{"formula": "Sc-Zr-Pd compound Sc2ZrPd3", "sg": "P4/mmm, No. 123", "xc": "PET-OMAD-S (machine-learned potential)", "C44 [GPa]": 46.94, "isotropic Poisson ratio (VRH)": 0.389, "v_L (polycrystal) [km/s]": 4.452, "S-wave velocity of the polycrystalline material [km/s]": 1.898, "Debye temperature from elastic wave velocities [K]": 245.7}
{"formula": "Zr-Ru-Ni-Ga compound Zr3Ru2NiGa3", "sg": "P-62m, No. 189", "xc": "PET-OMat-S (machine-learned potential)", "bulk modulus B_0 [GPa]": 143}
{"formula": "zirconium selenide ZrSe3", "sg": "P2_1/m, No. 11", "case": "nickel-for-selenium substitution (site 2 of 3), substituted fraction x = 1/24", "xc": "rVV10", "remark": "doubtful: a label or description may not fit the structure that was computed", "ΔE_sub [eV]": 1.00}
{"formula": "Y-Ag-Zn compound Y4AgZn", "sg": "P4/mmm, No. 123", "case": "(101) surface, 10.2 Å thick film", "xc": "optB86b-vdW", "work function Φ [eV]": 3.12}
{"formula": "Hf-Rh-Co-Al compound Hf3RhCo2Al3", "case": "(10-10) thin film, roughly 12 angstroms thick, using the ordered phase's crystallographic axes, outermost hafnium atoms replaced by niobium", "xc": "DFT (r2SCAN)", "work function Φ [eV]": 4.26}
{"formula": "Ga3Al2As5", "sg": "I-4m2", "case": "(100) surface, 4.0 Å film", "xc": "DFT (r2SCAN)", "specific surface energy [J/m^2]": 0.62}
{"formula": "Ca-Mg-Sn compound CaMgSn6", "sg": "P4/mmm, No. 123", "case": "neutral calcium-on-magnesium antisite, relative to the pure elements, supercell of 32 atoms", "xc": "DFT (r2SCAN)", "defect formation energy [eV]": -1.94}
{"formula": "TaW4Mo4", "sg": "I4/mmm", "xc": "hybrid DFT (HSE06)", "average DOS within approximately ±0.2 eV of the Fermi level [states/eV per atom]": 0.358}
{"formula": "cubic BaSnO3", "case": "gadolinium-for-barium substitution, 25% Gd-doped", "xc": "optB86b-vdW+U", "calculated widest band gap in the vicinity of the Fermi level [eV]": 1.271, "calculated occupied-unoccupied gap [eV]": 0.000, "lab value": "undoped BaSnO3 (cubic perovskite, Pm-3m): band gap 2.95 eV (single crystal, optical transmission)"}
{"formula": "cesium thallium oxide CsTlO2", "sg": "R-3m, No. 166", "case": "(11-20) surface, 5.3 Å thick film", "xc": "hybrid DFT (HSE06)", "ionization energy [eV]": 4.89}
{"formula": "ordered CdS0.75Te0.25", "sg": "Pm, No. 6", "xc": "DFT-PBEsol", "calculated widest band gap in the vicinity of the Fermi level [eV]": 0.315, "calculated occupied-unoccupied gap [eV]": 0.315}
{"formula": "InGa2N2As", "sg": "Imm2, No. 44", "xc": "DFT-PBEsol", "average DOS within approximately ±0.2 eV of the Fermi level [states/eV per atom]": 0.156, "VRH shear modulus G [GPa]": 39.79, "Young's modulus (Voigt–Reuss–Hill average) [GPa]": 107.0, "isotropic Poisson ratio (VRH)": 0.345, "empirically predicted hardness H_V [GPa]": 6.008, "v_L (polycrystal) [km/s]": 5.201}
{"formula": "ordered VW0.5Mo0.5Te4", "sg": "P3m1, No. 156", "xc": "DFT (r2SCAN)", "largest on-site spin moment [Bohr magnetons]": 1.255}
{"formula": "MgHgSeTe", "sg": "Pmm2", "case": "neutral Mg vacancy, 32-atom cell, from the pure elements", "xc": "DFT-PBEsol", "remark": "doubtful", "defect formation energy [eV]": 3.48}
{"formula": "Cr-Mn-Pt compound CrMn2Pt", "sg": "P4/mmm, No. 123", "xc": "DFT-PBEsol", "remark": "doubtful", "C13 [GPa]": 122.8, "C33 [GPa]": 325.3, "C44 [GPa]": 180.0, "largest on-site spin moment [Bohr magnetons]": 2.081, "isotropic Poisson ratio (VRH)": 0.194}
{"formula": "ordered PtSe1.4Te0.6", "sg": "Cm, No. 8", "case": "nanosheet, 1L", "xc": "mBEEF", "remark": "doubtful", "ionization energy [eV]": 5.78}
{"formula": "CoCN2", "sg": "P63/mmc", "case": "neutral H interstitial, 32-atom cell, from the pure elements", "xc": "DFT-PBEsol", "remark": "doubtful: the cells may differ in a second way, such as a distortion that only some of them made, so their differences needn't come from the stated change", "defect formation energy [eV]": -0.10}
{"formula": "γ-CsPbI3(010) surface", "case": "9.5 Å thick film", "xc": "hybrid DFT (HSE06)", "specific surface energy [J/m^2]": 0.12}
{"formula": "Co-Pt-Cu compound CoPt2Cu", "sg": "P4/mmm, No. 123", "case": "(110) surface, 3.8 Å thick film", "xc": "hybrid DFT (HSE06)", "calculated band gap [eV]": 0.00}
{"formula": "Y5GaAl4", "sg": "P4/mmm", "case": "(110) surface, 10.1 Å film", "xc": "HSE12s", "calculated band gap [eV]": 0.00}
{"formula": "2H-NbS2", "case": "carbon-for-sulfur substitution, substituted fraction x = 1/16", "xc": "hybrid DFT (HSE06)", "average DOS within approximately ±0.4 eV of the Fermi level [states/eV per atom]": 0.454}
{"formula": "Y-Zn-Ga compound Y3ZnGa2", "sg": "P4/mmm, No. 123", "case": "(110) surface, 5.0 Å thick film", "xc": "HSE12s", "remark": "doubtful: it includes the strain energy of another functional's geometry", "specific surface energy [J/m^2]": 1.12}
{"formula": "yttrium copper fluoride YCuF6", "sg": "R-3, No. 148", "case": "silver-for-copper substitution, substituted fraction x = 1/4", "xc": "r2SCAN+rVV10", "remark": "doubtful: it includes the strain energy of another functional's geometry", "ΔE_sub [eV]": 2.51}
{"formula": "La2Y2Ge2O(100) surface", "sg": "I4/mmm, No. 139", "case": "11.3 Å thick film", "xc": "hybrid DFT (HSE06)", "remark": "doubtful: it includes the strain energy of another functional's geometry", "specific surface energy [J/m^2]": 1.07}
{"formula": "In-Au-Sn-Bi compound InAu2SnBi", "sg": "C2/m, No. 12", "xc": "PET-OMAD-S (machine-learned potential)", "formation enthalpy [eV per atom]": -0.12}
{"formula": "Ca-Au-Ag-Al compound CaAu2AgAl2", "sg": "P-3m1, No. 164", "case": "(11-20) surface, 11.1 Å thick film", "xc": "DFT (r2SCAN)", "average DOS within approximately ±0.2 eV of the Fermi level [states/eV per atom]": 0.411}
{"formula": "Ni2VPO7", "sg": "Cm, No. 8", "case": "gold-for-nickel substitution, substituted fraction x = 1/6", "xc": "hybrid DFT (HSE06)", "calculated widest band gap in the vicinity of the Fermi level [eV]": 1.851, "calculated occupied-unoccupied gap [eV]": 1.851, "largest on-site spin moment [Bohr magnetons]": 1.771}
{"formula": "copper fluoride CuF3", "sg": "C2/m, No. 12", "case": "nanosheet, N = 2 layers", "xc": "r2SCAN+D3(BJ)", "ionization energy [eV]": 10.16}
{"formula": "gallium aluminum nitride Ga2AlN3", "sg": "C222_1, No. 20", "case": "neutral gallium-on-aluminum antisite, 48-atom simulation cell", "xc": "DFT (r2SCAN)", "average displacement of first-nearest-neighbor atoms away from the defect site [Å]": 0.051, "greatest distance moved by any host atom [Å]": 0.052}
{"formula": "BiSbSeTe2", "case": "neutral antimony monovacancy (site 3 of 3) in a sheet, 30-atom simulation cell", "xc": "hybrid DFT (HSE06)", "remark": "doubtful: the cell, or its vacuum, may be too small for this result", "work function Φ [eV]": 5.57}
{"formula": "strontium magnesium germanide SrMg6Ge2", "sg": "P4/mmm, No. 123", "case": "zinc-for-germanium substitution, substituted fraction x = 1/8", "xc": "DFT (r2SCAN)", "a-axis lattice constant [Å]": 4.467, "lattice parameter c [Å]": 10.41, "mean distance between the dopant and its 5 nearest neighbours [Å]": 2.716, "lattice volume change on a per-atom basis [%]": 0.045}
{"formula": "Y-Ag-Al compound YAgAl", "sg": "P-6m2, No. 187", "case": "(11-20) surface, 9.1 Å thick film", "xc": "DFT-PBEsol", "remark": "doubtful: the cells may differ in a second way, such as a distortion that only some of them made, so their differences needn't come from the stated change", "specific surface energy [J/m^2]": 1.47}